DFT results

[r²SCAN] hexagonal Hf₃Co₃Ge₂Si [P-6] (remark: doubtful): net spin moment = 0.14 μ_B/atom
[r²SCAN] L12 FeNi₃ [Pm-3m], +1% [001] uniaxial strain: net spin moment = 1.32 μ_B/atom; vs expt.: unstrained FeNi3 (Pm-3m): saturation moment per atom = 1.183 μB (magnetic induction)